{"compound": "Si3C", "space_group": "#156", "system": "under 6 GPa", "method": "PET-MAD-S 1.6 (machine-learned potential)", "volume [Å³ per atom]": 14}
{"compound": "MgSc2Rh", "space_group": "#99", "system": "under 6 GPa", "method": "GGA-PBEsol", "volume [Å³ per atom]": 18}
{"compound": "Sc3InGa2N6", "space_group": "P3m1", "method": "GGA-PBEsol", "volume [Å³ per atom]": 11}
{"compound": "potassium hexafluoroarsenate", "space_group": "#148", "method": "PET-OMat-S (machine-learned potential)", "volume [Å³ per atom]": 15, "expt.": "volume = 14.17 Å³/atom (291 K, diffraction)"}
{"compound": "AgZnF3", "space_group": "#221", "method": "PET-MAD-S 1.6 (machine-learned potential)", "volume [Å³ per atom]": 13, "expt.": "volume = 11.77 Å³/atom (diffraction)"}
{"compound": "Ti3AgN2", "space_group": "P63/mmc", "method": "r²SCAN", "volume [Å³ per atom]": 12}
{"compound": "L12 TiAl3", "space_group": "Pm-3m", "method": "LDA", "volume [Å³ per atom]": 15}
{"compound": "Zr2SSe3", "space_group": "#6", "method": "rVV10", "volume [Å³ per atom]": 25}
{"compound": "Cr3N", "space_group": "#182", "method": "HSEsol", "volume [Å³ per atom]": 10}
{"compound": "GaAlSeS", "space_group": "P3m1", "method": "rVV10", "volume [Å³ per atom]": 24}
{"compound": "K2MnF2Cl4", "space_group": "#139", "method": "rMS-RPBEl", "volume [Å³ per atom]": 27}
{"compound": "In3AlSe6", "space_group": "#146", "method": "HSE", "volume [Å³ per atom]": 24}
{"compound": "Ag2ZnSnS4", "space_group": "I-4", "system": "at 4 GPa", "method": "PET-OMAD-S (machine-learned potential)", "volume [Å³ per atom]": 21}
{"compound": "Mg2ZnO3", "space_group": "#71", "system": "[001] axis strained uniaxially by -0.8%", "method": "PET-OMat-S (machine-learned potential)", "volume [Å³ per atom]": 10}
{"compound": "BaMg2AgZn", "space_group": "#107", "method": "r2SCAN+SOC", "volume [Å³ per atom]": 26}
{"compound": "CsRbH4N2", "space_group": "#6", "method": "r²SCAN", "volume [Å³ per atom]": 17}
{"compound": "CaZn2Cu4", "space_group": "#139", "method": "PET-OMAD-S (machine-learned potential)", "volume [Å³ per atom]": 14}
{"compound": "Ba2LaRuO6", "space_group": "#2", "method": "HSE", "remark": "not the ground state", "volume [Å³ per atom]": 16, "expt.": "volume = 15.59 Å³/atom (diffraction)"}
{"compound": "Pb4SnSe2Te3", "space_group": "#160", "method": "GFN1-xTB (tight binding)", "volume [Å³ per atom]": 27}
{"compound": "AgInAt4", "space_group": "#82", "method": "LDA", "volume [Å³ per atom]": 41}
{"compound": "NaAgTl2S2Se2", "space_group": "#5", "method": "LDA", "volume [Å³ per atom]": 27}
{"compound": "In3Ga5P2As6", "space_group": "#160", "system": "under 1 GPa", "method": "r2SCANh+SOC", "volume [Å³ per atom]": 24}
{"compound": "TaCu3", "space_group": "#225", "method": "r²SCAN", "volume [Å³ per atom]": 13}
{"compound": "Cu2SbAsS8", "space_group": "#5", "method": "PBEsol+D3(BJ)", "volume [Å³ per atom]": 22}